Computed values

niobium oxydiiodide (space group C2/m) by DD-r2SCANH => calculated band gap Eg 1.70 eV; vs observed: NbOI2 (C2): optical gap 1.74 eV (nanostructure, 100 nm, optical absorption)
Cd8SeTe7 (space group R3m) by HSE06 => calculated band gap Eg 1.28 eV
MgCdCo₂Ni₂In₂ (space group P4̄m2), under 6 GPa pressure by PBEsol+DMFT => calculated band gap Eg 0.00 eV
Hf₂TaV₃C₄ (space group P3̄m1) by HSE06 => calculated band gap Eg 0.00 eV
TaPtSe2Te2 (space group P-3m1) by HSE06 => calculated band gap Eg 0.00 eV
Ge₃SnSe₂Te₂ (space group P4mm) by HSE06 => calculated band gap Eg 0.63 eV
NaNbS2 (space group P-6m2), -3% biaxial strain in the (0001) plane by HLE17 => calculated band gap Eg 0.89 eV
CSe (space group Pnma), under 0.5 GPa pressure by SCAN0 => calculated band gap Eg 4.63 eV
ZrW₂NbC₄ (space group C2/m) by BLYP => calculated band gap Eg 0.00 eV
Cs₂CeBr₆ (space group P3̄m1) by DD-r2SCANH => calculated band gap Eg 3.93 eV
MgBe₂Zn₂S₅ (space group R3m), R3m ordering, 40% unlike pairs by r²SCAN => calculated band gap Eg 3.44 eV
MnZnF₄ (space group Pnc2) by HSE06 (remark: not the ground state) => calculated band gap Eg 3.84 eV